Calculations on VFe2Ni2 (C2/m) with MACE-MPA-0 (machine-learned potential) (remark: not the ground state) yield an elastic Debye temperature of 432.2 K.
With DFT (PBEsol), we obtain for TaSi2 (Fddd) an elastic Debye temperature of 493.7 K. Experiment gives TaSi2 (P6422) a Debye temperature of 552 K (from elastic constants by resonant ultrasound spectroscopy).
With DFT (PBEsol), we obtain for Au2NiGa (I4/mmm) an elastic Debye temperature of 177.8 K.
Calculations on Mg2SiGeO6 (C2/m) (1 + 1 superlattice) with MACE-MPA-0 (machine-learned potential) yield an elastic Debye temperature of 665.4 K.